Simulation summary

Cd2Mg2S2SeTe (Pm) by PBEsol -> density 4.216 g/cm³, mean distance to the nearest neighbour 2.530 Å, lattice constant a 6.899 Å, lattice constant b 4.248 Å, lattice constant c 14.63 Å, β of the conventional cell 90.07 °
Na3AsS4 (sodium thioarsenate) (P-42_1c) by PBEsol -> density 2.637 g/cm³, mean distance to the nearest neighbour 2.437 Å, lattice constant a 6.968 Å, lattice constant c 7.059 Å, mean distance from As to its 4 nearest neighbours 2.189 Å [measured: a = 7.041, c = 7.142 Å (298 K, powder XRD)]
AsGa3O12P2 (C2) by PBEsol -> density 3.743 g/cm³, mean distance to the nearest neighbour 1.634 Å, lattice constant a 8.651 Å, lattice constant b 4.912 Å, lattice constant c 11.23 Å, β of the conventional cell 90.11 °
As3Li4PZn4 (P-43m) by PBE -> density 4.371 g/cm³, mean distance to the nearest neighbour 2.538 Å, lattice constant a 5.916 Å, mean distance from P to its 8 nearest neighbours 2.527 Å, mean distance from As to its 8 nearest neighbours 2.573 Å
AlInS3 (R32) by PBE -> density 3.927 g/cm³, mean distance to the nearest neighbour 2.473 Å, lattice constant a 6.387 Å, lattice constant c 17.09 Å, mean distance from Al to its 6 nearest neighbours 2.459 Å
SbSI (antimony sulfide iodide) (Pnma) by PBE+D3(BJ) -> density 5.395 g/cm³, mean distance to the nearest neighbour 2.711 Å, lattice constant a 8.433 Å, lattice constant b 4.056 Å, lattice constant c 10.10 Å, mean distance from S to its 3 nearest neighbours 2.626 Å [measured: density = 5.33 g/cm³ (308 K, X-ray), a = 8.52, b = 4.1, c = 10.13 Å (diffraction, on the paper's own axes)]
L12 PtAu3 (Pm-3m) by PBE -> density 18.84 g/cm³, mean distance to the nearest neighbour 2.904 Å, mean distance from Pt to its 12 nearest neighbours 2.904 Å, mean distance from Au to its 12 nearest neighbours 2.904 Å
CdMg6S8Zn (P-1) by r²SCAN -> density 3.391 g/cm³, mean distance to the nearest neighbour 2.588 Å, lattice constant a 6.385 Å, lattice constant b 7.378 Å, lattice constant c 7.382 Å, mean distance from Zn to its 6 nearest neighbours 2.584 Å
ordered GaSb0.8As0.2 (I-4) by PBE -> density 5.276 g/cm³, mean distance to the nearest neighbour 2.597 Å, lattice constant a 9.674 Å, lattice constant c 6.124 Å, mean distance from Sb to its 4 nearest neighbours 2.686 Å
BaSr3F4Cl4 (I4mm) by PBE -> density 4.001 g/cm³, mean distance to the nearest neighbour 2.739 Å, lattice constant a 6.001 Å, lattice constant c 14.24 Å, mean distance from Sr to its 4 nearest neighbours 2.528 Å, mean distance from Ba to its 4 nearest neighbours 2.657 Å
HfSnSe2S2 (P1) by PBEsol -> density 6.718 g/cm³, mean distance to the nearest neighbour 2.592 Å, lattice constant a 6.040 Å, lattice constant b 6.488 Å, lattice constant c 6.559 Å, mean distance from S to its 3 nearest neighbours 2.593 Å
MgGeO3 (magnesium metagermanate) (C2/m) by PBE -> density 4.585 g/cm³, mean distance to the nearest neighbour 1.886 Å, lattice constant a 11.23 Å, lattice constant b 2.991 Å, lattice constant c 6.491 Å, β of the conventional cell 105.6 ° [measured: MgGeO3 (ilmenite, R-3): density = 4.97 g/cm³]
ordered Hf0.5Ti0.5O2 (Pc) by PBE -> density 7.244 g/cm³, mean distance to the nearest neighbour 1.923 Å, lattice constant a 4.983 Å, lattice constant b 4.995 Å, lattice constant c 5.383 Å, β of the conventional cell 96.57 ° [measured: Hf0.5Ti0.5O2 (Pbcn): density = 7.21 g/cm³]
ordered In0.75Al0.25N (Pmc2_1) by PBE -> density 6.134 g/cm³, mean distance to the nearest neighbour 2.041 Å, lattice constant a 3.438 Å, lattice constant b 12.03 Å, lattice constant c 5.597 Å, mean distance from In to its 4 nearest neighbours 2.172 Å
IrMo2RuSi8 (Cmmm) by PBEsol -> density 6.535 g/cm³, mean distance to the nearest neighbour 2.469 Å, lattice constant a 7.129 Å, lattice constant b 14.19 Å, lattice constant c 3.567 Å, mean distance from Mo to its 8 nearest neighbours 2.577 Å
Mo3IrO8 (P2/m) by r²SCAN -> density 7.484 g/cm³, mean distance to the nearest neighbour 1.983 Å, lattice constant a 4.601 Å, lattice constant b 3.184 Å, lattice constant c 9.210 Å, β of the conventional cell 90.34 °
AgPd3Zn4 (R-3m) by PBEsol -> density 9.936 g/cm³, mean distance to the nearest neighbour 2.631 Å, lattice constant a 5.684 Å, lattice constant c 12.34 Å, mean distance from Ag to its 12 nearest neighbours 2.736 Å, mean distance from Pd to its 12 nearest neighbours 2.736 Å
Mo2NbS8W (Pmm2) by PBE+D3(BJ) -> density 5.720 g/cm³, mean distance to the nearest neighbour 2.409 Å, lattice constant a 3.191 Å, lattice constant b 11.93 Å, lattice constant c 5.530 Å, mean distance from W to its 6 nearest neighbours 2.409 Å
Y2VPO8 (I-4m2) by PBEsol -> density 4.279 g/cm³, mean distance to the nearest neighbour 1.741 Å, lattice constant a 7.009 Å, lattice constant c 6.126 Å, mean distance from V to its 4 nearest neighbours 1.704 Å, mean distance from P to its 4 nearest neighbours 1.555 Å
ordered ZrSi1.5Ge2.5 (I-4m2) by PBEsol -> density 4.379 g/cm³, mean distance to the nearest neighbour 2.451 Å, lattice constant a 3.938 Å, lattice constant c 30.81 Å, mean distance from Zr to its 4 nearest neighbours 2.652 Å
Al2InN3 (Cm) by PBE -> density 4.749 g/cm³, mean distance to the nearest neighbour 1.943 Å, lattice constant a 11.94 Å, lattice constant b 3.260 Å, lattice constant c 7.833 Å, β of the conventional cell 104.8 °
ordered Mg5Al0.5In1.5 (Cm) by PBE -> density 3.180 g/cm³, mean distance to the nearest neighbour 2.943 Å, lattice constant a 15.73 Å, lattice constant b 6.195 Å, lattice constant c 7.384 Å, β of the conventional cell 116.9 °
GaSbSc2SeTe5 (Pm) by PBE -> density 5.275 g/cm³, mean distance to the nearest neighbour 2.814 Å, lattice constant a 7.290 Å, lattice constant b 4.049 Å, lattice constant c 10.85 Å, β of the conventional cell 101.0 °
Bi6SSb2SeTe10 (P1) by PBE+D3(BJ) -> density 7.401 g/cm³, mean distance to the nearest neighbour 2.977 Å, lattice constant a 8.591 Å, lattice constant b 8.598 Å, lattice constant c 10.41 Å, mean distance from Se to its 3 nearest neighbours 2.903 Å
AlB3GaInN3P3 (P3) by PBE -> density 4.182 g/cm³, mean distance to the nearest neighbour 1.798 Å, lattice constant a 5.630 Å, lattice constant c 5.481 Å, mean distance from Al to its 3 nearest neighbours 1.888 Å, mean distance from In to its 3 nearest neighbours 2.190 Å
Cd2HgSSe3Zn (Pm) by PBEsol -> density 6.077 g/cm³, mean distance to the nearest neighbour 2.489 Å, lattice constant a 6.824 Å, lattice constant b 4.178 Å, lattice constant c 7.283 Å, β of the conventional cell 90.07 °
MoO3 (molybdic oxide) (P4/nmm) by PBE -> density 4.053 g/cm³, mean distance to the nearest neighbour 1.806 Å, lattice constant a 5.286 Å, mean distance from Mo to its 5 nearest neighbours 1.865 Å [measured: MoO3 (Pnma): density = 4.69 g/cm³ (298 K)]
Ba2Nb3O9Sr (P-3m1) by PBEsol -> density 6.498 g/cm³, mean distance to the nearest neighbour 2.195 Å, lattice constant a 5.742 Å, lattice constant c 7.025 Å, mean distance from Sr to its 12 nearest neighbours 2.857 Å, mean distance from Ba to its 12 nearest neighbours 2.877 Å
Co2FeTi (Fm-3m) by PBEsol -> density 7.829 g/cm³, mean distance to the nearest neighbour 2.481 Å, lattice constant a 5.729 Å, mean distance from Ti to its 8 nearest neighbours 2.481 Å, mean distance from Fe to its 8 nearest neighbours 2.481 Å
Ba2O6TiZr (Fm-3m) by PBE -> density 6.048 g/cm³, mean distance to the nearest neighbour 2.197 Å, lattice constant a 8.242 Å, mean distance from Zr to its 6 nearest neighbours 2.118 Å, mean distance from Ti to its 6 nearest neighbours 2.003 Å
O8SiTi3 (C222) by PBEsol -> density 3.892 g/cm³, mean distance to the nearest neighbour 1.846 Å, lattice constant a 5.227 Å, lattice constant b 9.348 Å, lattice constant c 5.234 Å, mean distance from Ti to its 6 nearest neighbours 1.944 Å
Cu4InGaAl2O8 (P2/m) by PBE -> density 5.583 g/cm³, mean distance to the nearest neighbour 1.907 Å, lattice constant a 5.313 Å, lattice constant b 3.020 Å, lattice constant c 11.51 Å, β of the conventional cell 90.28 °